We ran r2SCAN on Ba₃CrS₅ (P6₃/mcm) and found that its maximum magnetic moment on an individual atom is 2.72 μ_B, its magnetisation μ0M is 0.01 T, its absolute value of the spin polarization at EF is 3 % and its ferromagnetic stabilization energy relative to the lowest competing magnetic order is -49.3 meV per magnetic atom. Measurements on Ba3CrS5 (hexagonal, dimerized face-sharing CrS6 chains, P-62c) find an ordered moment of 1.03 μB (for Cr, 4 K, neutron powder diffraction).

When SrAg (Pnma) is calculated with r2SCAN, the formation enthalpy is -0.29 eV per atom.

We ran r2SCAN+rVV10 on Ti₃W₂O₁₁Cl₂ (P1) and found that its theoretical density is 4.89 g/cm^3, its decomposition energy ΔEd (compound minus competing phases) is 104 meV/atom, its cohesive energy (E_coh) is 6.25 eV per atom and its DOS(EF) is 0.12 per eV per atom.

When ordered Zr₀.₅Ti₀.₅F₃ (R3̄) is calculated with r2SCAN+rVV10, the magnetic moment per atom is 0.25 μB/atom.

When NaGa3O2F6 (P-3m1) is calculated with r2SCAN0, the V/N is 12.3 Å^3/atom.

When Cs2Tl4SbF9 (Cm) is calculated with r2SCAN+rVV10, the V/N is 20.7 Å^3/atom.

When SiHS (R3̄) is calculated with r2SCAN, the formation enthalpy is -0.34 eV per atom.

We ran PBE+U on Ba₄FeO₅ (Cmcm) and found that its theoretical density is 5.67 g/cm^3.